With DFT (r2SCAN), we obtain for M'-type TmTaO4 a ΔHf of -3.60 eV per atom. Calculations on olivine-type Mg2SiS4 in Pnma with r²SCANh yield a ΔHf of -1.35 eV per atom. Calculations on spinel ZnNi2O4 with DFT (r2SCAN) yield a ΔHf of -1.26 eV per atom. Calculations on Mn3Zn2 in P4/mmm with DFT (r2SCAN) yield a ΔHf of -0.10 eV per atom. With DFT (r2SCAN), we obtain for NaFe4O2N3 in Cmc21 a ΔHf of -0.71 eV per atom. Calculations on ZrVAs in I4/mmm with DFT (PBE) yield a ΔHf of -0.85 eV per atom. With DFT (r2SCAN), we obtain for SrCeN2 in Pmmn a ΔHf of -1.38 eV per atom. Calculations on Mg4SiTe6 in Cc with r²SCANh yield a ΔHf of -0.81 eV per atom. With DFT (r2SCAN), we obtain for sulvanite-type Cu3VTe4 in P-43m a ΔHf of -0.30 eV per atom. With DFT (r2SCAN), we obtain for NaMn2AsTe in I4mm a ΔHf of -0.64 eV per atom. Measurements on TiFe2 (P63/mmc) find a formation enthalpy of -81.6 kJ/mol (298 K, solution calorimetry in liquid Al). With DFT (PBE), we obtain for C14 Laves phase TiFe2 in P6_3/mmc a ΔHf of -0.29 eV per atom. Calculations on Cs4CdBiP in R3m with DFT (PBE) yield a ΔHf of -0.37 eV per atom.